DFT results

Within r²SCAN, tetragonal TiLi₂GeO₅ in P4/nmm, no. 129 (remark: of the electrons alone, at long wavelengths) is found to have an optical refractive index of 1.87 and a birefringence of 0.0827.
Within r²SCAN with independent particles and HSE06's gap, where absorption reaches 1 per μm, monoclinic Nb₂SnO₆ in C2/c, no. 15 (using the r²SCAN-relaxed structure) (remark: by direct transitions alone, 0.13 eV above the indirect gap) is found to have a theoretical optical gap E_opt of 2.64 eV. Experiment gives it an optical gap of 2.33 eV (roughly, with about 2.45 eV in most powders from a flux, at an unstated temperature, by diffuse reflectance).